Computed values

1. trigonal LaRuBiO<sub>6</sub> in P312: DFT-PBEsol enthalpy of formation -1.7 eV/atom
2. W4Nb3 in R-3m: SCAN DOS within ~0.2 eV of E<sub>F</sub> 0.453 states/eV per atom
3. trigonal KLaSnF<sub>6</sub> in P3: DFT-r2SCAN enthalpy of formation -3.5 eV/atom
4. Ta3Cr2 in I4/mmm: HSEsol lowest zone-centre optic mode frequency (negative when imaginary) -59.92 cm^-1
5. trigonal Ca<sub>2</sub>Al<sub>2</sub>S<sub>2</sub>Se<sub>3</sub> in P-3m1: LDA (VWN) theoretical energy gap 1.0 eV
6. monoclinic AlGa<sub>2</sub>P<sub>2</sub>Sb in Cm: DFT (LDA) speed of sound (shear waves, polycrystal) 3.233 km s⁻¹, elastic Debye temperature θ<sub>D</sub> 380.1 K
7. orthorhombic MgCdZn<sub>3</sub>Te<sub>5</sub> in Imm2: PET-MAD-S 1.6 (machine-learned potential) K<sub>0</sub> 42 GPa
8. rhombohedral Li<sub>4</sub>SrP<sub>2</sub> in R-3m: r²SCANh theoretical minimum vertical band gap 2.750 eV
9. trigonal Zr<sub>3</sub>SeTe<sub>5</sub> in P3m1, +1.6% biaxial strain in the (0001) plane, other dimensions held: r²SCAN+D3(BJ) DOS within ~0.2 eV of E<sub>F</sub> 0.167 states/eV per atom, strain energy 5.029 meV atom⁻¹, average in-plane normal stress (+ tensile, − compressive) 1.578 GPa
10. AlPbP in P3m1: DFT-r2SCAN ρ 5.687 g/cm³, average distance from each atom to its closest neighbor 2.493 Å, unit cell dimension a 3.779 Å, lattice parameter c 12.52 Å, avg. NN distance at the Pb site (4 neighbors) 3.399 Å
11. tetragonal Cs<sub>2</sub>MoOBr<sub>5</sub> in I4mm, +1.5% biaxial strain in the (001) plane: AM05 maximum local spin moment 0.834 μ_B, strain energy 0.566 meV atom⁻¹, average in-plane normal stress (+ tensile, − compressive) 0.163 GPa
12. hexagonal Ti<sub>3</sub>Ni<sub>2</sub>Zn<sub>3</sub> in P-62m: optPBE-vdW DOS within ~0.2 eV of E<sub>F</sub> 0.905 states/eV per atom
13. tetragonal B<sub>7</sub>NP<sub>6</sub> in I-4m2: DD-r²SCANH theoretical energy gap 1.4 eV
14. monoclinic Sc<sub>6</sub>Bi<sub>4</sub>SeS in C2/m: DFT-PBEsol volume 23 Å3/atom
15. monoclinic SnPt<sub>2</sub>S<sub>6</sub> in C2/m: DFT (LDA) conduction-band effective mass 0.56 m_e
16. YBO2Se in Cmc21: DFT-r2SCAN conduction-band effective mass 1.35 m_e
17. tetragonal In<sub>2</sub>Al<sub>3</sub>P<sub>5</sub> in I-4m2: DFT-PBEsol K<sub>0</sub> 79 GPa
18. Na2ZnSiTe4 in I-4: DFT (LDA) volume 30 Å3/atom
19. CuAgZnSiSTe3 in P1: PBEsol+D3(BJ) (remark: doubtful: it includes the strain energy of another functional's geometry) mixing enthalpy with respect to Cm Cu<sub>2</sub>ZnSiSTe<sub>3</sub> and Cm Ag<sub>2</sub>ZnSiSTe<sub>3</sub> 2.974 meV atom⁻¹
20. RbGeAs in P3m1, on the lattice of KGeAs: sX-LDA theoretical energy gap 0.4 eV
21. Sr2AlNbO6 in Fm-3m, +4.5% uniaxial strain along [111], other dimensions held: DFT-PBEsol lowest zone-centre optic mode frequency (negative when imaginary) -41.71 cm^-1, average high-frequency dielectric constant 4.654, directionally averaged long-wavelength refractive index 2.157, linear birefringence (e-ray index minus o-ray index) 0.026
22. Ag2ZnSiTe4 in I-42m: DFT-r2SCAN conduction-band effective mass 0.09 m_e
23. rhombohedral CaCO<sub>3</sub> in R32: DD-PBE0 theoretical energy gap 8.9 eV
24. tetragonal Ag<sub>2</sub>ZnSnS<sub>4</sub> in I-42m: DFT-r2SCAN volume 23 Å3/atom
25. Hf2As3S in P4mm: mTASK DOS within ~0.2 eV of E<sub>F</sub> 0.153 states/eV per atom
26. orthorhombic NbRu<sub>7</sub> in Cmm2: DFT-r2SCAN ρ 11.87 g/cm³, average distance from each atom to its closest neighbor 2.648 Å, unit cell dimension a 5.483 Å, lattice constant b 8.657 Å, lattice parameter c 4.716 Å, avg. NN distance at the Nb site (12 neighbors) 2.714 Å
27. wolframite-type InNbO<sub>4</sub>, at 8 GPa: DFT-r2SCAN volume 12 Å3/atom; vs experiment: InNbO4 (P2/c) at ambient pressure: volume = 11.96 Å³/atom (diffraction)
28. tetragonal CuSiP<sub>2</sub> in I-42d: PBEsol+SOC DOS within ~0.2 eV of E<sub>F</sub> 0.544 states/eV per atom
29. CuCd2GaSe4 in I-4: SCAN (remark: doubtful: it includes the strain energy of another functional's geometry) enthalpy of formation -0.6 eV/atom
30. Cu3In2 in C2/m: SCAN+rVV10 (remark: doubtful: it includes the strain energy of another functional's geometry) enthalpy of formation 0.1 eV/atom
31. hexagonal Sc<sub>3</sub>PtZn<sub>3</sub>Si<sub>2</sub> in P-62m: DFT-r2SCAN volume 17 Å3/atom
32. monoclinic Sr<sub>2</sub>HgO<sub>2</sub>Cl<sub>2</sub> in C2/m, -1% biaxial strain in the (001) plane: B3PW91 theoretical energy gap 5.3 eV